1. ZnCdSe2 (No. 26): r²SCAN0 theoretical band gap 2.80 eV [experiment: ZnCdSe2 (alloy, F-43m): band gap = 2.1 eV (experimental value quoted from Adachi's 2009 compilation)]
2. HfZrV10 (No. 12): LDA theoretical band gap 0.00 eV
3. wurtzite BeSe: HSE06 theoretical band gap 4.16 eV [experiment: BeSe (F-43m): band gap = 4.0 eV]
4. GaIn4As3N2 (No. 44): r²SCAN+SOC theoretical band gap 0.00 eV
5. TiGeSi (No. 22): HSE06 theoretical band gap 0.00 eV
6. Sr3Se2Te (P-3m1): HSE06 theoretical band gap 2.57 eV
7. Cs4Ag2CuAuTe4 (Imm2): LDA theoretical band gap 0.00 eV
8. Hg3S2Te (No. 156), in the Cd3S2Te lattice: PBEsol+D3(BJ) theoretical band gap 0.00 eV
9. In3Ga2Al2Sb7 (No. 119): HISS theoretical band gap 1.17 eV
10. Sr3CaN2F2 (No. 166): DD-r²SCANH theoretical band gap 3.28 eV
11. Sr2CaSbBr2Cl (No. 123): HISS theoretical band gap 2.54 eV
12. BeCd2Te3 (P3m1), +2.4% biaxial strain in the (0001) plane: evGW0@r²SCAN theoretical band gap 2.19 eV
13. GaAl3P3Sb (No. 25), in the GaAl3P3As lattice: HSE06 theoretical band gap 1.19 eV
14. CaPdNiP2 (I-4m2): SG4 theoretical band gap 0.00 eV
15. PtZn2In (I-4m2), on the lattice of PtAu2In: WC theoretical band gap 0.00 eV
16. Ge4S7Te (No. 6): rVV10 theoretical band gap 0.00 eV